[r²SCAN] SrSc2Hf4S12 in P-31m, trigonal: ε_∞ (r2SCAN) = 6.33
[r²SCAN] LaPd2Sb2 in P4/nmm, tetragonal, (1 1 2) slab: workfunction = 4.12 eV
[r²SCAN] Th5Be4Ga2Ge2Si3 in Cmcm, orthorhombic, (0 1 0) slab: E_surf = 1.15 J/m2
[r²SCAN] CsLi2I3 in Cmcm, orthorhombic: formation energy per atom = -1.51 eV atom⁻¹
[r²SCAN] ordered Ge0.125Si0.875C in P6_3mc, hexagonal: net magnetic moment μ = 0.00 μB per atom
[r2SCAN+rVV10] As2O5 in P21/c: atomic volume = 11.2 Å³ per atom; vs experiment: As2O5 (P212121): volume = 12.07 Å³/atom (diffraction)
[r²SCAN] BaO in P6_3/mmc, hexagonal: mean surface energy of the equilibrium morphology = 0.63 J/m2, Wulff area fraction of the main facet family = 37 %, equilibrium morphology flatness = 1, Wulff shape elongation = 1.22, particle sphericity from the Wulff construction = 0.95, ΔE_f (5 nm particle) = -2.644 eV atom⁻¹
[r2SCAN+U] NiV2O6 in C2/m, monoclinic: atomic volume = 11.0 Å³ per atom; vs experiment: NiV2O6 (P-1): volume = 10.88 Å³/atom (diffraction)